r²SCANh run on strontium copper oxychloride (space group #139) finished: V/N = 17.6 A^3/atom; vs experiment: volume = 17.63 Å³/atom (diffraction)
rev-vdW-DF2 run on Ba(IO₃)₂·H₂O (space group #15) finished: V/N = 14.8 A^3/atom; vs experiment: volume = 14.91 Å³/atom (diffraction)
GGA-PBEsol run on CdCs₂Ge₃S₈ (space group #19) finished: V/N = 28.6 A^3/atom; vs experiment: volume = 28.32 Å³/atom (293 K, diffraction)
r²SCAN run on mixed-valence perovskite AuCsI₃ finished: V/N = 42.7 A^3/atom; vs experiment: volume = 41.49 Å³/atom (297 K, diffraction)
r²SCAN+rVV10 run on cerussite (PbCO3) (space group Pnma) finished: V/N = 13.2 A^3/atom; vs experiment: volume = 13.50 Å³/atom (diffraction)
r²SCAN run on diaspore (AlO(OH)) (space group Pnma) finished: V/N = 7.4 A^3/atom; vs experiment: volume = 7.37 Å³/atom (diffraction)
LDA run on CsCl-type AgLa (space group #221) finished: V/N = 25.5 A^3/atom; vs experiment: volume = 26.58 Å³/atom (diffraction)
r²SCAN0 run on cubic Y2O3 (space group Ia-3) finished: V/N = 14.8 A^3/atom; vs experiment: volume = 14.89 Å³/atom (diffraction)
GGA-PBE run on full-Heusler TiRu₂Si finished: V/N = 13.5 A^3/atom
r²SCANh run on Ba2YTaO6 (space group Fm-3m) finished: V/N = 15.0 A^3/atom
revPBE run on cotunnite (lead chloride) finished: V/N = 43.4 A^3/atom; vs experiment: volume = 25.91 Å³/atom (diffraction)
B3LYP run on Ni3B (space group Pnma) finished: V/N = 9.5 A^3/atom; vs experiment: volume = 9.48 Å³/atom (293 K, diffraction)
MS2 run on Er (space group P63/mmc) finished: V/N = 29.4 A^3/atom; vs experiment: volume = 30.50 Å³/atom (43 K, diffraction)
PET-OMat (a learned potential that was trained on PBE), at its own relaxed structure and not DFT's run on CaF2 (space group Fm-3m) finished: V/N = 14.0 A^3/atom; vs experiment: volume = 13.59 Å³/atom (298 K, diffraction)
vdW-DF3-opt2 run on clinopyroxene FeCaSi₂O₆ finished: V/N = 11.1 A^3/atom; vs experiment: volume = 11.35 Å³/atom (diffraction)
r²SCAN+D4 run on hexagonal close-packed lutetium finished: V/N = 29.1 A^3/atom; vs experiment: volume = 29.50 Å³/atom (diffraction)